Computed values

tetragonal Sc4PdAg3 in P4/mmm, tetragonal; MS-B86bl; density of states within about 0.2 eV of the Fermi energy 0.713 states/eV per atom
orthorhombic FePt3 in Cmcm, orthorhombic; DFT (PBEsol) (remark: not the ground state); density of states within about 0.4 eV of the Fermi energy 1.079 states/eV per atom; maximum local spin moment 3.166 μB [lab value: FePt3 (phase not stated): ordered moment = 3.3 μB (for Fe)]
tetragonal MgCuSTe in P4/mmm, tetragonal, at 3 GPa; AM05; volume 19.0 Å3/atom
monoclinic As2O5 in C2/c, monoclinic; r2SCAN meta-GGA; volume 11.3 Å3/atom [lab value: As2O5 (P212121): volume = 12.07 Å³/atom (diffraction)]
tetragonal Ba2HfTaO6 in P4/mmm, tetragonal; MS-PBEl; formation energy -3.06 eV/atom
orthorhombic Zn2SnPbAs2Sb2 in Fmm2, orthorhombic; DFT (PBEsol); density of states within about 0.4 eV of the Fermi energy 0.175 states/eV per atom; relative energy vs. C2 ordering 0.475 meV/atom
monoclinic AlIn3Br12 in C2, monoclinic, +1.6% biaxial strain in the (100) plane; rev-vdW-DF2; volume 31.1 Å3/atom
SrGeH6 in R-3m; SOGGA; volume 9.8 Å3/atom
rhombohedral In5N2As2Sb in R3m, rhombohedral, -1% uniaxial strain along [0001]; r2SCAN meta-GGA; strain averaged over the two transverse directions 0.284 %
C16H22Br6F2As2Sn in P-1; r²SCAN+D3(BJ); static k value 4.3
monoclinic Sc6SnGeTe4 in C2/m, monoclinic; HSEsol; computed band gap 0.00 eV
trigonal Hf4TiSe8Te2 in P3m1, trigonal; DFT-LDA (remark: doubtful: it includes the strain energy of another functional's geometry); formation energy -1.16 eV/atom
LaZnSn2 in P21/m; optB88-vdW (remark: doubtful: it includes the strain energy of another functional's geometry); formation energy -0.40 eV/atom
orthorhombic AlAsO4 in C222_1, orthorhombic; DFT (PBEsol); B_0 14 GPa [lab value: AlAsO4 (low-quartz type, P3121): bulk modulus = 36 GPa (single crystal, single-crystal X-ray diffraction in diamond-anvil cell)]
tetragonal Al4As3Sb in P-4m2, tetragonal; HSE06 hybrid DFT; volume 24.4 Å3/atom
rhombohedral Mn3Sn2Se2 in R-3m, rhombohedral, spins ferromagnetic; DFT (PBEsol); volume 16.9 Å3/atom
rhombohedral Ba4SSe3 in R-3m, rhombohedral; PET-MAD-S 1.6 (machine-learned potential); Hill-averaged shear modulus G_H 24.85 GPa; Young's modulus (Voigt–Reuss–Hill average) 61.97 GPa; C11 72.55 GPa; C12 22.00 GPa; C13 28.16 GPa; C33 65.36 GPa
monoclinic PtSnSe3 in C2/m, monoclinic, +1.8% shear strain between [100] and [010]; r²SCAN+rVV10; directionally averaged hole effective mass (harmonic mean) 0.888 m_0; energy relative to the unstrained structure 0.170 meV/atom; shear stress component 0.116 GPa
triclinic Ga6PAs2Sb3 in P1, triclinic; HSE06 hybrid DFT; computed band gap 0.36 eV
tetragonal Ti5Ni3 in P4/mmm, tetragonal, -2.4% biaxial strain in the (001) plane; MEAM (force field); volume 14.0 Å3/atom
InGaAl3Sb5 in Cm, +0.8% biaxial strain in the (001) plane; r²SCANh; computed band gap 1.42 eV
Ni3In in P63/mmc, at 12 GPa; HSE06 hybrid DFT; magnetic moment 0.40 μB/atom
rhombohedral Co4Ga3Sn in R-3m, rhombohedral; DFT (PBEsol); B_0 180 GPa
tetragonal CaLiSb2 in I4/mmm, tetragonal, on the lattice of CaMgSb2; DFT (PBEsol); average nearest-neighbor distance ⟨d_NN⟩ 2.997 Å; mean Li-site bond distance (CN = 8) 2.952 Å
In4BiAs2Sb in C2; MACE-MPA-0 (machine-learned potential); Hill-averaged shear modulus G_H 15.20 GPa; Young's modulus (Voigt–Reuss–Hill average) 40.83 GPa; maximum phonon frequency at Γ (simulation cell) 191.0 cm^-1; relative energy vs. P-4m2 ordering 1.506 meV/atom; Poisson's ratio (Voigt–Reuss–Hill average) 0.343; longitudinal acoustic velocity (polycrystalline average) 3.323 km s⁻¹
LuWN3 in R3c; HSE06 hybrid DFT; volume 12.1 Å3/atom
trigonal GaAl4BAs6 in P3m1, trigonal; r2SCAN meta-GGA; Hill-averaged shear modulus G_H 47.59 GPa; Young's modulus (Voigt–Reuss–Hill average) 119.1 GPa; C11 144.9 GPa; C12 48.88 GPa; C13 39.58 GPa
LiTlO in Pmmn; DFT-LDA (remark: doubtful: it includes the strain energy of another functional's geometry); formation energy -1.39 eV/atom
monoclinic Cr2Fe5Pd3 in P2/m, monoclinic; r2SCAN meta-GGA (remark: doubtful); minimum distance from Cr to its nearest neighbors 2.562 Å; longest Cr bond length in the first coordination shell 2.716 Å
Al5N3As2 in Cm; DFT (PBEsol); density of states within about 0.2 eV of the Fermi energy 0.096 states/eV per atom
rhombohedral K2InBiBr6 in R3, rhombohedral; r2SCAN meta-GGA; volume 38.9 Å3/atom
monoclinic Pb2MnWO6 in P2_1/c, monoclinic; DFT (PBEsol) (remark: not the ground state); mean Pb-site bond distance (CN = 8) 2.679 Å